## Al₃C₄Ta₂ (space group #194), at 10 GPa
DFT-PBEsol results
volume: 10.6 Å³ per atom

## AuInSn (space group #8)
DFT (LDA) results
volume: 23.2 Å³ per atom

## 2H-CuScO2 (space group P63/mmc)
PET-MAD-S 1.6 (machine-learned potential) results
volume: 12.7 Å³ per atom
lab value: volume = 12.78 Å³/atom (11 K, diffraction)

## GaNiO3 (space group R-3)
DFT-PBEsol results
remark: not the ground state
volume: 9.3 Å³ per atom